Simulation summary

Within GGA-PBEsol, MnCsBr3 in No. 194 (remark: not the ground state) is found to have a largest local magnetic moment (spin contribution) of 4.370 μB. Experimentally, it has an ordered moment of 3.3 μB (for Mn, extrapolated to 0 K, by neutron scattering).
Within GGA-PBEsol, ZnMnSr2O2S2 in No. 156 is found to have a largest local magnetic moment (spin contribution) of 4.199 μB and a median optical transition energy of 6.282 eV.
Within TASK, NaTbSe2 in R-3m is found to have a largest local magnetic moment (spin contribution) of 5.810 μB.
VErS4 in No. 141 was studied in r²SCAN, where its largest local magnetic moment (spin contribution) equals 2.786 μB.
zircon-type VGdO4 was studied in optB88-vdW+U+SOC, where its largest local magnetic moment (spin contribution) equals 6.794 μB and its largest magnitude of the atomic orbital moment μ_L equals 0.008 μB.
Pd2ErYAs2P2 in No. 99 ((1,1) superlattice) was studied in GGA-PBEsol, where its largest local magnetic moment (spin contribution) equals 2.527 μB.
AuAgCe2Ge2 in No. 156 ((1,1) superlattice) was studied in GGA-PBEsol, where its largest local magnetic moment (spin contribution) equals 0.807 μB.
Within r²SCAN, KRbGd2Se2S2 in P2/m (1 + 1 superlattice) is found to have a largest local magnetic moment (spin contribution) of 6.769 μB.
TbCsS2 in No. 166 was studied in PBEsol+D3, where its largest local magnetic moment (spin contribution) equals 6.059 μB.
NaCuMnTeSe in P3m1 (1 + 1 superlattice) was studied in PBEsol+U+SOC, where its largest local magnetic moment (spin contribution) equals 4.516 μB and its largest magnitude of the atomic orbital moment μ_L equals 0.003 μB.
Within HSE, a 2D sheet of Ga2Mn2Se5 (remark: not the ground state) is found to have a largest local magnetic moment (spin contribution) of 4.595 μB.
Within r²SCAN, FeAlAg2Cl6I2 in No. 1 ((2,2) superlattice) is found to have a largest local magnetic moment (spin contribution) of 3.829 μB.
Within GGA-PBEsol, GdTaO4 in P2/c is found to have a largest local magnetic moment (spin contribution) of 6.784 μB.
Within GGA-PBEsol, CaMnO2 in P4/mmm (1 + 1 superlattice) (remark: not the ground state) is found to have a largest local magnetic moment (spin contribution) of 4.432 μB.
wolframite-type MoMnO4 was studied in AK13, where its largest local magnetic moment (spin contribution) equals 4.504 μB.
Cs2MnCdBr6 in P-3m1 (1 + 1 superlattice) was studied in HSE, where its largest local magnetic moment (spin contribution) equals 4.667 μB.
Within r2SCAN+rVV10, Ga2CoIr2FeMn2 in No. 115 is found to have a largest local magnetic moment (spin contribution) of 3.470 μB.
ordered Mg2Zn1.5Cd1.5Co in No. 166 ((2,2) superlattice) was studied in r²SCAN (remark: doubtful), where its largest local magnetic moment (spin contribution) equals 1.853 μB.
Within M06-SX, LaPrS2Cl2 in P4mm (1 + 1 superlattice) is found to have a largest local magnetic moment (spin contribution) of 1.906 μB.
MgMnSe2 in P4/nmm (4 + 4 superlattice) was studied in HSE (remark: not the ground state), where its largest local magnetic moment (spin contribution) equals 4.560 μB.
Within TM, Ce3CaS4 in No. 65 is found to have a largest local magnetic moment (spin contribution) of 0.890 μB.
Within GGA-PBEsol, Pt2Co3Fe3 in No. 25 ((1,1) superlattice) is found to have a largest local magnetic moment (spin contribution) of 2.563 μB.
GdKSe2 in No. 166 was studied in TPSSh, where its largest local magnetic moment (spin contribution) equals 6.755 μB.
Y3TiO in Pm-3m was studied in HSE (remark: doubtful), where its largest local magnetic moment (spin contribution) equals 1.472 μB.
PtMnS4 in No. 12 was studied in rev-vdW-DF2, where its largest local magnetic moment (spin contribution) equals 2.761 μB.
Within SOGGA, SrMgCoGa2 in P4/mmm (remark: doubtful) is found to have a largest local magnetic moment (spin contribution) of 0.087 μB.
Li2MnCl4 in Cmmm was studied in HISS, where its largest local magnetic moment (spin contribution) equals 4.611 μB.
MnCrO4 in No. 63 was studied in HSE (remark: not the ground state), where its largest local magnetic moment (spin contribution) equals 4.377 μB.
FeSrO2 in No. 63 was studied in HSE, where its largest local magnetic moment (spin contribution) equals 3.523 μB. When FeSrO2 (P4/mmm) is measured, the ordered moment is 3.6 μB (for Fe, 10 K, neutron powder diffraction).
FeZnNa2F6 in No. 12 ((1,1) superlattice) was studied in B3PW91, where its largest local magnetic moment (spin contribution) equals 3.715 μB.
Within GGA-PBEsol, GdCsS2 in No. 166 is found to have a largest local magnetic moment (spin contribution) of 6.928 μB.
Ni3Fe3C2 in No. 149 ((2,2) superlattice) was studied in GGA-PBEsol (remark: doubtful: the differences between the cells may be largely numerical noise or rounding), where its largest local magnetic moment (spin contribution) equals 1.833 μB.